DFT results

Formula  Space group  Case  observed  Theory  Remark  Result
rock-salt SrTe  -  uniaxial [001] strain of -2%  unstrained SrTe (Fm-3m): smallest direct gap = 3.6 eV (optical spectroscopy)  LDA  -  calculated band gap 1.5 eV
ordered Mg₀.₅Zn₀.₅S  P4̄m2  -  -  LDA  -  volume 20 Å³ per atom
MgZnO2  P4/mmm  -1.2% biaxial strain in the (001) plane  -  AM05  doubtful  hole mass (harmonic mean over directions) 0.725 m_e
fcc Pd  -  biaxial ε_∥ = +0.75%, (001) plane  unstrained Pd (Fm-3m): volume = 14.75 Å³/atom (diffraction)  r2SCAN  -  volume 15 Å³ per atom
CaZn₂As₂  P3̄m1  -  -  r2SCANh  -  calculated smallest direct gap 1.475 eV
C54 TiSi₂  Fddd  -  volume = 14.14 Å³/atom (diffraction)  PBE  -  volume 14 Å³ per atom
fcc Ca  -  -  -  WC  -  density of states within about 0.2 eV of the Fermi level 1.208 states/eV per atom; mean Fermi velocity 3.979 10⁵ m/s; Drude plasma energy (mean over directions) 4.427 eV; resistivity times mean free path, ρλ (mean over directions) 11.14 10⁻¹⁶ Ω m²
hexagonal close-packed Zn  -  -  -  LDA  doubtful  mean Fermi velocity 14.05 10⁵ m/s
Nb2Si2CN  P4mm  -  -  PET-MAD-S 1.6 (machine-learned potential)  -  energy of formation -0.3 eV per atom
PtAl  R-3m  -  PtAl (cubic chiral B20 (FeSi type), P213): resistivity = 51 μΩ cm (single crystal, 300 K, electrical transport)  PBEsol  -  resistivity at 300 K 5 μΩ cm
ordered Ta₀.₅Nb₀.₅C  P4/mmm  -  -  PBE  -  volume 11 Å³ per atom
B1 TaC  -  under 4 GPa  -  revTPSS  -  density of states within about 0.2 eV of the Fermi level 0.303 states/eV per atom; mean Fermi velocity 9.943 10⁵ m/s
B2 ScCu  Pm-3m  -  -  PBEsol  -  resistivity at 300 K 22 μΩ cm
ordered Si₀.₅Ge₀.₅  P3̄m1  uniaxial [0001] strain of +3.6%  -  GFN1-xTB (tight binding)  -  volume 24 Å³ per atom
SnAl2C2  P-3m1  -  -  r2SCAN  -  density of states within about 0.2 eV of the Fermi level 0.227 states/eV per atom
ZnCSe₃  R3̄c  -  -  r2SCAN  -  volume 20 Å³ per atom